DFT results

According to DFT-r2SCAN, NbTaO₄I₂ (P2₁/m) has a net magnetic moment of 0.0 μB per atom.
According to DFT-PBE, MgCsBr₃ (P6₃/mmc) has a calculated least direct gap of 4.04 eV.
At the DFT-HSE06 level, AuCsC₂ (P4/mmm) shows a calculated least direct gap of 2.70 eV.
According to DFT-PBE, PdMnLa₂O₆ (P2₁/c) has a net magnetic moment of 0.3 μB per atom.
According to r²SCAN+rVV10, LiNaB₃O (I4/mmm) has a net magnetic moment of 0.0 μB per atom.
At the DFT-PBE level, Co₂MnTaAs₂ (I-42d) shows a formation energy of -0.3 eV per atom.
At the DFT-r2SCAN level, VSiF6 (Fm-3m) shows a density of 3.02 g/cm³, an energy above competing phases of 25 meV/atom and a cohesive energy of 5.10 eV/atom.
According to DFT-r2SCAN, half-Heusler ZnLiP has a volume of 16 Å³ per atom. Experimentally, it has a volume of 16.08 Å³/atom (diffraction).
At the DD-r²SCANH level, Li₂NCl₂ (I4/mmm) shows an excess of the least direct gap over the band gap by DD-r2SCANH of 0.06 eV.
According to r²SCAN+U, TcNiO₃ (R3c) has a volume of 10 Å³ per atom.
At the DFT-r2SCAN level, Ni₅EuAs₃ (Cmcm) shows a formation energy of -0.6 eV per atom.
According to DFT-PBE, Fe₃LaSi₂ (Imma) has a density of 6.77 g/cm³, an energy above competing phases of 84 meV/atom, a cohesive energy of 5.10 eV/atom and a states at Fermi level of 0.91 per eV per atom.
At the r²SCAN+U level, Mn₂SrO₈ (Fddd) shows a net magnetic moment of 0.0 μB per atom.
According to r²SCAN+D4, LiSbS₂ (Pnma) has a calculated band gap of 1.9 eV.
At the DFT-HSE06 level, SiBr₂F₂ (Fmm2) shows a calculated band gap of 6.4 eV.
At the DFT-r2SCAN level, Bi₂O₅Se (Cmc2₁) shows a net magnetic moment of 0.0 μB per atom.